First-principles data

Mg7Tl (P-6m2) by SCAN -> volume per atom 22 Å^3/atom
In3Al2Sb2As3 (Imm2) by PET-MAD-S 1.6+D3(BJ) (machine-learned potential) -> ΔHf -0.3 eV atom⁻¹
Cs3RbSe2 (Fmmm) by r2SCAN -> ΔHf -1.3 eV atom⁻¹
Ag3PO4 (P-43n), +0.8% uniaxial strain along [001] by r2SCAN -> calculated direct gap Eg,dir 0.667 eV
Ti2Re2S7Te (Pm) by HSE06+D3(BJ) -> ΔHf -1.0 eV atom⁻¹
Mg3P2O8 (Cmce) by r2SCAN -> volume per atom 10 Å^3/atom; vs observed: Mg3P2O8 (P21/c): volume = 12.18 Å³/atom (diffraction)
Pb3CdSe4 (P4/mmm), atomic ordering with P4mm symmetry by GFN1-xTB (tight binding) -> volume per atom 26 Å^3/atom
ZrMn6Ge6 (P6/mmm), spins 120° order by HISS -> D(E) averaged from about 0.4 eV below to about 0.4 eV above EF 0.303 states/eV per atom, largest atomic spin magnetic moment 3.458 μ_B; vs observed: ZrMn6Ge6 (P6/mmm): ordered moment = 2.06 μB (for Mn, 300 K, neutron powder diffraction)
CaNbVO6 (Cm), +3% shear, axes [010] and [100] by r2SCAN (remark: doubtful) -> electron effective mass m* 2.54 m₀
Mg3Zr2TaZn3Sn3 (P-1), P-1 configuration, 56% heteroatomic pairs by PET-OMAD-S (machine-learned potential) -> E_rel (reference: P-1 ordering, 67% unlike pairs) -1.685 meV/atom
WSeTe (P-1), atomic ordering with P-1 symmetry by MACE-MPA-0 (machine-learned potential) (remark: doubtful: it includes the strain energy of another functional's geometry) -> relative energy E_rel (reference: C2/m ordering) 37.19 meV/atom
Mn2PtPdNi2 (P4/mmm), at 4 GPa by PBEsol -> volumetric strain -2.103 %
Cs3RhF6 (R-3) by optB88-vdW -> ΔHf -2.7 eV atom⁻¹
RbRaF6 (P3) by HSE06 (remark: doubtful: the cells may differ in a second way, such as a distortion that only some of them made, so their differences needn't come from the stated change) -> D(E) averaged from about 0.4 eV below to about 0.4 eV above EF 0.329 states/eV per atom
BaRu2BiP (I4mm) by HSE12s -> bulk modulus K 71 GPa
FePtPd2 (P3m1), lattice fixed to that of FeCoPd2 by PBEsol+DMFT -> largest screened d-shell local moment in the paramagnetic phase 2.550 μ_B, maximum equal-time d-shell moment 2.794 μ_B
AgAlTiSe4 (I-4) by PBEsol -> volume per atom 25 Å^3/atom
RuCu3Al8 (C222), +1.2% isotropic strain within the (010) plane by r2SCAN (remark: doubtful) -> strain energy per atom 1.977 meV/atom
WSnS2Se2 (R3m) by MS1 -> D(E) averaged from about 0.2 eV below to about 0.2 eV above EF 0.137 states/eV per atom
Ce2Pt4ZnSn3 (P-4m2) by HSE06 (remark: doubtful: it includes the strain energy of another functional's geometry) -> ΔHf -1.1 eV atom⁻¹
W2Ru3Ni (Cm), +2.4% isotropic strain within the (100) plane by r2SCAN -> lattice parameter a 8.861 Å, lattice parameter b 2.787 Å, lattice parameter c 7.738 Å, mass density 14.10 g/cm^3, nearest-neighbor distance averaged over all atoms 2.602 Å, distance from nickel to the closest atom in its first coordination shell 2.592 Å
RbMg4Sb3 (P4/mmm), uniaxial [001] strain of -0.5% by AM05 -> hole eff. mass (directional harmonic avg.) 0.537 m₀, strain energy per atom 0.072 meV/atom, tension-positive uniaxial stress -0.137 GPa
Mn5FePt2Ni8 (P-1), -2% isotropic strain within the (001) plane by r2SCAN -> magnetic moment per atom 1.8 μB/atom
SrIn2 (P6/mmm) by r2SCAN (remark: doubtful: it relaxed to a cell whose proportions differ from the given one's by over 8%) -> elastic tensor component C13 27.55 GPa, elastic tensor component C33 18.68 GPa, elastic tensor component C44 26.82 GPa, Voigt-Reuss-Hill Poisson ratio ν_VRH 0.236, polycrystalline P-wave velocity 2.964 km s⁻¹, polycrystalline shear wave velocity 1.742 km s⁻¹
CaSn2Te3 (P-3m1), -2% isotropic strain within the (0001) plane by LDA -> hole eff. mass (directional harmonic avg.) 0.092 m₀, strain energy per atom 5.292 meV/atom, average in-plane stress (tensile positive) -1.396 GPa
ScBiTe (P4/nmm) by r2SCAN -> elastic tensor component C44 17.29 GPa, Voigt-Reuss-Hill Poisson ratio ν_VRH 0.311, polycrystalline P-wave velocity 3.568 km s⁻¹, polycrystalline shear wave velocity 1.868 km s⁻¹, θD from the mean sound velocity 206.3 K
Hf3Co2Li3 (P-62m), lattice fixed to that of Hf3Co2Cu3 by AM05 -> calculated band gap Eg 0.0 eV
BeCd6Te7 (R3) by WC (remark: doubtful: it includes the strain energy of another functional's geometry) -> ΔHf -0.3 eV atom⁻¹
Re2S3Se (R3m) by LDA (remark: doubtful: it includes the strain energy of another functional's geometry) -> ΔHf -0.3 eV atom⁻¹
BaZrPd2Sb2 (P-3m1), +3% biaxial strain in the (0001) plane by LDA -> D(E) averaged from about 0.2 eV below to about 0.2 eV above EF 0.569 states/eV per atom
Mg2Hg2ZnSe5 (Imm2), lattice fixed to that of Mg2Cd2ZnSe5 by PBEsol -> arithmetic mean of the Voigt and Reuss shear moduli 15.76 GPa, isotropic Young's modulus in the Voigt–Reuss–Hill (VRH) scheme 43.12 GPa, Voigt-Reuss-Hill Poisson ratio ν_VRH 0.368, polycrystalline P-wave velocity 3.618 km s⁻¹, polycrystalline shear wave velocity 1.652 km s⁻¹
BaSrHgGe (P4/nmm) by PBEsol -> volume per atom 31 Å^3/atom